DFT results

Q: What does DFT-PBEsol give for Pt<sub>4</sub>Ni<sub>4</sub>Ga (I4/mmm, No. 139)?
A: The V/N is 12.8 Å^3/atom.

Task: estimate the r²SCAN+D3(BJ) result for HfZrTaS<sub>6</sub> (Cm, No. 8).
Answer: electronic density of states near the Fermi level (within about 0.2 eV) 0.313 states/eV per atom

Task: estimate the PET-OMat-S (machine-learned potential) result for Y2MnSe2S2 (Imma).
Answer: G<sub>VRH</sub> 22.41 GPa, Hill Young's modulus E<sub>H</sub> 59.51 GPa, highest Gamma-point phonon wavenumber of the calculated cell 286.0 cm-1, mixing enthalpy with respect to Fd-3m Y<sub>2</sub>MnS<sub>4</sub> and Fd-3m Y<sub>2</sub>MnSe<sub>4</sub> 4.265 meV atom⁻¹, Poisson's ratio (Hill) 0.328 and longitudinal acoustic velocity (polycrystalline average) 4.592 km/s

Q: What does PET-OMat-S (machine-learned potential) give for Co (Fm-3m)?
A: The V/N is 10.9 Å^3/atom.
In experiments on it, the volume is 11.13 Å³/atom (diffraction).

Task: estimate the DFT (r2SCAN) result for platinum digermanide (P-1, No. 2).
Answer: electronic density of states near the Fermi level (within about 0.4 eV) 0.398 states/eV per atom

Task: estimate the MS-PBEl result for the (10-10) surface of Pd6SnSb2 (P-62m) (19.3 Å film).
Answer: vacuum work function 4.48 eV

Q: What does DFT-PBEsol give for BaCaAs<sub>2</sub> (P-6m2, No. 187) (remark: without LO-TO splitting)?
A: The top zone-centre optical mode is 224 cm-1.

Task: estimate the MVS result for W<sub>2</sub>Mo<sub>3</sub> (I4/mmm, No. 139).
Answer: electronic density of states near the Fermi level (within about 0.2 eV) 0.481 states/eV per atom

Task: estimate the HSE12 result for the (110) surface of V3GaC (Cmcm) (8.5 Å film).
Answer: computed band-gap energy 0.00 eV

Task: estimate the PET-MAD-S 1.6 (machine-learned potential) result for Cd<sub>4</sub>ZnSTeSe<sub>3</sub> (C2, No. 5).
Answer: compression modulus 50 GPa

Task: estimate the SOGGA result for the point defect Ta<sub>Mo</sub> (site 3 of 3) in Mo<sub>5</sub>B<sub>2</sub>P (I4/mcm, No. 140) (5% Ta).
Answer: electronic density of states near the Fermi level (within about 0.4 eV) 0.632 states/eV per atom

Q: What does DFT (r2SCAN) give for the neutral point defect v<sub>Pd</sub> in ZrPd<sub>2</sub>Sb (P6<sub>3</sub>/mmc, No. 194) (32-atom cell, from the pure elements)?
A: The ΔE<sub>f</sub> is 0.94 eV.

Q: What does r²SCAN+rVV10 give for Sb substituting for Mo in Mo2ReSnS8 (Cm) (1 in 4)?
A: The electronic density of states near the Fermi level (within about 0.4 eV) is 0.213 states/eV per atom.

Q: What does MACE-MPA-0 (machine-learned potential) give for a Nb<sub>5</sub>Mn<sub>4</sub>Ru(110) slab (P4/mmm, No. 123) (6.5 Å film)?
A: The E<sub>surf</sub> is 1.99 J/m2.

Task: estimate the PET-MAD-S 1.6 (machine-learned potential) result for the neutral point defect Ta<sub>Ti</sub> (next to 4 Ge and 6 Si) in Ti<sub>3</sub>TaGe<sub>2</sub>Si<sub>6</sub> (C222, No. 21) (48-atom cell, from the pure elements).
Answer: ΔE<sub>f</sub> 0.21 eV

Task: estimate the TASK result for Al<sub>6</sub>AsP<sub>5</sub> (R3, No. 146).
Answer: harmonic mean of the directional hole effective masses 0.499 m_0 and median photon energy of the optical transitions 6.131 eV

Q: What does DFT (r2SCAN) give for Co<sub>4</sub>NiAg<sub>3</sub> (Pmm2, No. 25)?
A: The electronic density of states near the Fermi level (within about 0.4 eV) is 0.760 states/eV per atom, the near-E<sub>F</sub> spin polarization is -63.69 % and the max. atomic spin moment m<sub>s</sub> is 2.053 μ_B.

Task: estimate the hybrid DFT (HSE06) result for the point defect Zn<sub>Si</sub> (site 2 of 2) in two-layer pseudowollastonite (calcium metasilicate) (1 in 6).
Answer: lattice constant a 12.15 Å, b lattice parameter 7.159 Å, c lattice constant 10.39 Å, doped-site bond distance d<sub>avg</sub>, averaged over the 4 nearest neighbours 1.923 Å and relative variation of the volume per atom 4.363 %

Task: estimate the rev-vdW-DF2 result for the neutral point defect v<sub>Si</sub> in GeSiC<sub>2</sub> (R3m, No. 160) (28-atom cell, from the pure elements).
Answer: ΔE<sub>f</sub> 3.80 eV

Q: What does rVV10 give for Sb<sub>13</sub>SeTe<sub>21</sub> (R3, No. 146)?
A: The lattice constant a is 11.65 Å and the c lattice constant is 30.30 Å.

Task: estimate the vdW-DF2 result for the point defect Cr<sub>Ni</sub> in L12 Ni<sub>3</sub>Fe (Pm-3m, No. 221) (1 in 24) (remark: doubtful).
Answer: electronic density of states near the Fermi level (within about 0.4 eV) 1.034 states/eV per atom, near-E<sub>F</sub> spin polarization -52.25 %, total spin moment m<sub>s</sub> of the cell 32.37 μ_B and max. atomic spin moment m<sub>s</sub> 2.731 μ_B

Q: What does DFT (r2SCAN) give for S substituting for Se in rock-salt MgSe (Fm-3m) (1 in 27)?
A: The computed widest band gap in the vicinity of the Fermi level is 2.496 eV and the computed highest occupied to lowest unoccupied eigenvalue gap is 2.496 eV.
Experimentally, undoped MgSe (zincblende, F-43m) has a band gap of 4.0 eV.

Task: estimate the TM result for BaZrP2 (R-3m) (remark: doubtful: the average over energy may be far from the value at the Fermi level itself, and can even change the other way).
Answer: electronic density of states near the Fermi level (within about 0.4 eV) 0.217 states/eV per atom

Task: estimate the DFT (LDA) result for the point defect Fe<sub>Zn</sub> (next to 1 Se and 3 Te) in MgZn<sub>3</sub>Se<sub>2</sub>Te<sub>2</sub> (P3m1, No. 156) (1 in 12) (remark: doubtful).
Answer: computed widest band gap in the vicinity of the Fermi level 0.296 eV

Task: estimate the HSE06+D3(BJ) result for the neutral point defect v<sub>Mo</sub> (next to 4 S and 2 Se) in TiMo<sub>3</sub>S<sub>7</sub>Se (Pm, No. 6) (24-atom cell) (remark: doubtful: the cell, or its vacuum, may be too small for this result).
Answer: electronic density of states near the Fermi level (within about 0.4 eV) 0.261 states/eV per atom

Task: estimate the r²SCAN+SOC result for a neutral Nb vacancy in TaNbRu6 (I4/mmm) (32-atom cell).
Answer: electronic density of states near the Fermi level (within about 0.4 eV) 1.118 states/eV per atom

Q: What does DFT (r2SCAN) give for the point defect Al<sub>Zn</sub> (14-fold site) in Cu<sub>4</sub>Zn<sub>8</sub>Sn (C2/m, No. 12) (1 in 16)?
A: The electronic density of states near the Fermi level (within about 0.4 eV) is 0.290 states/eV per atom.

Q: What does rSCAN give for the neutral point defect S<sub>Se</sub> in a sheet of SnSSe (24-atom cell, from the pure elements) (remark: doubtful: it includes the strain energy of another functional's geometry)?
A: The ΔE<sub>f</sub> is -0.12 eV.

Q: What does r²SCAN+D3(BJ) give for the point defect F<sub>S</sub> in 1T-vanadium disulfide (5.56% F) (remark: doubtful: the cells may differ in a second way, such as a distortion that only some of them made, so their differences needn't come from the stated change)?
A: The electronic density of states near the Fermi level (within about 0.4 eV) is 0.374 states/eV per atom, the near-E<sub>F</sub> spin polarization is 70.14 %, the total spin moment m<sub>s</sub> of the cell is 9.992 μ_B and the max. atomic spin moment m<sub>s</sub> is 1.294 μ_B.

Q: What does DFT (r2SCAN) give for the point defect C<sub>O</sub> (site 1 of 2) in magnesium orthosilicate (P-3m1, No. 164) (1 in 24)?
A: The lattice constant a is 5.938 Å, the c lattice constant is 4.857 Å, the mean shortest interatomic distance from the doping site is 1.771 Å and the relative variation of the volume per atom is 1.628 %.

Task: estimate the hybrid DFT (HSE06) result for N substituting for O in CaTiO3 (R-3) (1 in 24).
Answer: computed widest band gap in the vicinity of the Fermi level 2.363 eV, computed highest occupied to lowest unoccupied eigenvalue gap 2.363 eV, total spin moment m<sub>s</sub> of the cell 1 μ_B and max. atomic spin moment m<sub>s</sub> 0.680 μ_B
Measurements on undoped CaTiO3 (Pnma) find a band gap of 3.5 eV (approximate value).

Task: estimate the r²SCAN+rVV10 result for the neutral point defect Va<sub>Co</sub> (next to 10 Co and 2 V) in VCo<sub>7</sub> (Fm-3m, No. 225) (32-atom cell, Co-rich) (remark: doubtful).
Answer: ΔE<sub>f</sub> 1.87 eV